DFT results

With DFT (PBE), we obtain for a (010)-oriented surface of NiPtV (space group Imm2, #44) (t_film = 7.3 Å) a vacuum work function of 4.55 eV.
Calculations on the (100) surface of Ca2Au2Pb (space group P4/mbm) (11.7 Å film) with PBEsol+D3(BJ) (remark: doubtful) yield an electronic DOS in a window of about ±0.2 eV centered on the Fermi energy of 0.487 states/eV per atom.
With DFT (PBE), we obtain for ZrHfSrBaO6 (space group P4/nmm, #129) (remark: doubtful: it includes the strain energy of another functional's geometry) a formation energy of -3.49 eV/atom.
Calculations on Cs2S3 (space group Cmc2_1, #36) with r2SCAN meta-GGA yield a volume of 35.1 Å3/atom. Measurements on it find a volume of 34.21 Å³/atom (diffraction).
Calculations on anti-CdCl2-type Cs2O (space group R-3m) with HSEsol yield a computed minimum direct band gap of 2.492 eV. In the lab, Cs2O (R-3m) shows a smallest direct gap of 2.2 eV (powder, 4.2 K, optical absorption).
With DFT (PBE), we obtain for Pb6CdMg5O12 (space group I4mm, #107) a conduction-band effective mass of 0.35 mₑ.
Calculations on In3P2As (space group P3m1, #156) with r2SCAN meta-GGA yield a length of lattice vector a of 4.222 Å and a c-axis length of 10.35 Å.
With PET-OMAD-S (machine-learned potential), we obtain for Mg7GeN6 (space group Ibam, #72) a formation energy of -0.71 eV/atom.
With MACE-MPA-0 (machine-learned potential), we obtain for Ga2AlInO6 (space group R3, #146) a bulk modulus K of 184 GPa.
With DFT (PBEsol), we obtain for In replacing Sc (In_Sc) in B1 ScN (1-in-16 replacement) an electronic DOS in a window of about ±0.4 eV centered on the Fermi energy of 0.029 states/eV per atom.
With DFT (PBE), we obtain for the (010) surface of In2AlN3 (space group Imm2) (15.2 Å film) an electron affinity χ of 4.46 eV.
With DFT (PBEsol), we obtain for a (101)-oriented surface of Co2CaAs2 (space group I4/mmm, #139) (t_film = 3.7 Å) a surface energy γ of 1.19 J/m².